## cubic Cu3AsS4 (space group P-43m), +1% isotropic strain within the (111) plane
r2SCAN+SOC results
calculated band gap E_g: 0.0 eV
measured: unstrained Cu3AsS4 (Pmn21): band gap 1.28 eV (powder, diffuse reflectance absorption edge)